Task: estimate the SevenNet-l3i5 (machine-learned potential) result for Cu$_{2}$Gd (space group Imma) (-1.5% biaxial strain in the (001) plane).
Answer: energy relative to the unstrained structure 1.916 meV per atom and mean biaxial stress (tension positive) -1.113 GPa

Task: estimate the GGA-PBEsol result for Ga$_{2}$Gd$_{9}$Zn (space group Cmmm).
Answer: D(E) averaged from about 0.4 eV below to about 0.4 eV above E$_{F}$ 2.046 states/eV per atom, spin polarization near the Fermi level -44.15 %, highest spin moment of any atom 7.026 μ_B, modulus of rigidity (Hill average) 24.38 GPa, Hill-averaged Young's modulus 61.11 GPa and Poisson's ratio (Hill) 0.253

Task: estimate the r²SCAN result for Sc2In2As3F3 (space group C2).
Answer: strong-absorption onset (α = 10 μm⁻¹) 1.578 eV, power reflection coefficient at 589 nm 37.08 %, RI at 589 nm 3.542, extinction coefficient at 589 nm 1.375, RI at 193 nm 1.352 and extinction coefficient at 193 nm 1.419

In the lab, unstrained Ca2GeO4 (Pnma) shows a volume of 14.46 Å³/atom (295 K, diffraction).
Q: What does PET-OMat-S (machine-learned potential) give for K2NiF4-type Ca$_{2}$GeO$_{4}$ (space group I4/mmm) (+0.75% biaxial strain in the (001) plane)?
A: The volume is 12.2 Å³ per atom.

Q: What does GGA-PBEsol give for Cs4RbLiO2Se (space group P4/mmm)?
A: The formation energy is -1.17 eV per atom.

Q: What does r²SCAN give for HgPb$_{4}$SSe$_{4}$ (space group R3m)?
A: The conduction-band effective mass is 0.15 m₀.

Task: estimate the GLLB-SC result for CuBSSe (space group Cc) (at 16 GPa).
Answer: conduction-band effective mass 0.39 m₀

Task: estimate the HSE result for Ge$_{4}$PdPt$_{6}$Ru (space group Pm) (remark: doubtful: it includes the strain energy of another functional's geometry).
Answer: formation energy -0.51 eV per atom

Task: estimate the r²SCAN result for FePtCuNi2 (space group Pm) (Pm order with 47% unlike pairs).
Answer: total magnetic moment per atom 0.90 Bohr magnetons per atom

Task: estimate the r²SCAN result for AuTlTe2 (space group I-42d).
Answer: volume 34.6 Å³ per atom

Experiment gives CuMg2 (Fddd) a formation enthalpy of -28.8 kJ/mol (298 K).
Task: estimate the r²SCAN result for CuMg$_{2}$ (space group P4/mmm).
Answer: formation energy 0.05 eV per atom

Q: What does optB86b-vdW give for ordered In$_{0.2}$Al$_{0.8}$P$_{0.4}$As$_{0.6}$ (space group I$\bar{4}$m2)?
A: The calculated band gap is 1.28 eV.

Task: estimate the HSE06+D3(BJ) result for C18H15ClF3NO (space group P1).
Answer: conduction-band effective mass 1.81 m₀

Task: estimate the PET-OMat-S (machine-learned potential) result for SnC (space group P-4m2).
Answer: formation energy 1.15 eV per atom

Task: estimate the r²SCAN+rVV10 result for BrPPbSr (space group R3m).
Answer: volume 30.8 Å³ per atom

Q: What does r²SCAN give for SrCaIr2Al6 (space group Amm2)?
A: The mass per unit volume is 5.576 g/cm3, the mean nearest-neighbour distance is 2.613 angstrom, the cell length a is 6.073 angstrom, the b is 6.067 angstrom, the lattice constant c is 10.90 angstrom and the average Ir-site bond length (5 nearest neighbors) is 2.475 angstrom.